DFT results

AgCl2Cu (No. 123), cell parameters taken from NaAgCl2
functional: DFT-PBE
remark: without LO-TO splitting
top optical phonon: 148 cm-1

beta-quartz O2Si, +1.6% biaxial strain in (10-10), no Poisson relaxation
functional: DFT-PBE
mean distance to the nearest neighbour: 1.635 Å
shortest distance from Si to its first shell of neighbours: 1.634 Å
longest distance from Si to its first shell of neighbours: 1.638 Å

C3Ge4Sn (No. 156), biaxially strained by +1.5% in the (0001) plane
functional: DFT-PBE
lattice constant a: 3.566 Å
lattice constant c: 12.06 Å
density: 5.564 g/cm³
mean distance to the nearest neighbour: 2.009 Å
shortest distance from Sn to its first shell of neighbours: 2.204 Å
longest distance from Sn to its first shell of neighbours: 2.204 Å

wolframite NiO4W
functional: PET-OMat-S (machine-learned potential)
volume: 11.2 Å³/atom
lab value: volume 10.65 Å³/atom (diffraction)

Ga2NSb (No. 115)
functional: DFT-PBEsol
remark: without LO-TO splitting
top optical phonon: 420 cm-1

zincblende GaP (No. 216)
functional: SCAN
remark: without LO-TO splitting
top optical phonon: 360 cm-1
lab value: highest zone-centre phonon 367 cm⁻¹ (zinc blende, Raman spectroscopy)

O3RuTi (No. 9)
functional: revTPSS
remark: doubtful: it includes the strain energy of another functional's geometry
energy relative to the R3c structure: -2.02 meV/atom

C2GeSn3 (No. 156)
functional: DFT (LDA)
density of states within about 0.4 eV of the Fermi level: 0.199 states/eV per atom

Cu2SeTe (No. 187), under uniaxial strain of +1.6% in the [0001] direction, other dimensions fixed
functional: DFT-PBEsol
calculated band gap: 0.00 eV

BeCdS3Zn (No. 156)
functional: DFT-PBE
remark: without LO-TO splitting
top optical phonon: 582 cm-1

hcp Ir (No. 194)
functional: GFN1-xTB (tight binding)
lowest optical phonon at the zone centre (negative if imaginary): 67.06 cm⁻¹

K4ZnHgCl8 (Pm)
functional: DFT (r2SCAN)
density: 2.805 g/cm³
mean distance to the nearest neighbour: 2.602 Å
lattice constant a: 7.157 Å
lattice constant b: 7.116 Å
lattice constant c: 8.646 Å
β of the conventional cell: 108.3 °

SiGe (P63/mmc)
functional: DFT (r2SCAN)
longitudinal speed of sound in a polycrystal: 5.162 km/s
transverse speed of sound in a polycrystal: 2.662 km/s
elastic Debye temperature: 339.9 K

GeO8Si3 (No. 12), biaxially strained by +2% in the (010) plane
functional: DFT (r2SCAN)
mean electron mass: 0.45 m_e

Ca2FeH6 (No. 225)
functional: DFT-PBEsol
energy of formation: -0.62 eV/atom

AlBe (No. 187), at 4 gigapascals
functional: DFT (LDA)
change in volume: -3.683 %